First-principles data

MoPdS₆Ti in Cm, two-dimensional crystal, layer number N = 1 by PBE+D3(BJ) => heat of formation -0.70 eV per atom
AuInSn2 in P-6m2, Zn substituting for Au, 25% Zn by LDA (remark: doubtful) => electronic density of states near the Fermi level (within about 0.4 eV) 0.528 states/eV per atom
ordered Cd₀.₂Zn₀.₈Te in R3m by PBEsol => heat of formation -0.37 eV per atom
Bi₂Se₄Zn in R3̄m, two-dimensional crystal, 2 layers thick by PBEsol+D3 => ionization energy 5.32 eV
Hf₂S₆Ti in C2/m, two-dimensional crystal, layer number N = 1 by PBEsol => ionization energy 6.29 eV
B₄CoFe₃ in Pm by PET-OMat-S (machine-learned potential) => B_0 263 GPa
MgN₂Sn(112̄0) surface in R3m, 6.8 Å slab by PBE+D3(BJ) => electron affinity χ 4.64 eV
2H-AsIn(101̄0) surface, 18.7 Å slab by PET-MAD-S 1.6 (machine-learned potential) => specific surface energy 0.50 J/m2; vs experiment: AsIn (F-43m): surface energy 0.43 J/m² (single crystal, (110) face, indentation)
CSi₅ in I4̄m2, substitutional arsenic impurity at the carbon site (As_C), 1/5 substitution by r²SCAN => electronic density of states near the Fermi level (within about 0.4 eV) 0.119 states/eV per atom
CHf₂Sn MAX phase in P6₃/mmc, neutral interstitial oxygen (Oᵢ), 32-atom cell, chemical potentials of the pure elements by SevenNet-0 (machine-learned potential) => ΔE_f -3.01 eV
Si₆VW₂ in Fmmm by RPBE => electronic density of states near the Fermi level (within about 0.2 eV) 0.322 states/eV per atom
Li2RhPtGa4 in R-3m, neutral Rh-on-Li antisite, 32-atom cell by LDA => electronic density of states near the Fermi level (within about 0.4 eV) 0.326 states/eV per atom
hexagonal MoP by PBEsol => cell parameter a 3.206 Å, c 3.170 Å, mass per unit volume 7.470 g/cm3, average nearest-neighbor distance 2.437 Å, minimum distance between any two atoms 2.437 Å; vs experiment: a = 3.226 Å (WC-type hexagonal, single crystal, 300 K, single-crystal X-ray diffraction), density 7.34 g/cm³
Pb3S2Se in P-3m1, (10-10) surface, 14.6 Å film by PBEsol => average nearest-neighbor distance 2.801 Å, geometric slab thickness excluding atomic radii 13.16 Å, minimum distance between any two atoms 2.657 Å
Y2Al3SnSi in Cm by r²SCAN => calculated bandgap energy 0.00 eV
ordered Zn₀.₅Hg₀.₅S₀.₅Te₀.₅(112̄0) surface in P3m1, 4.3 Å slab by r²SCAN => ionization energy 5.97 eV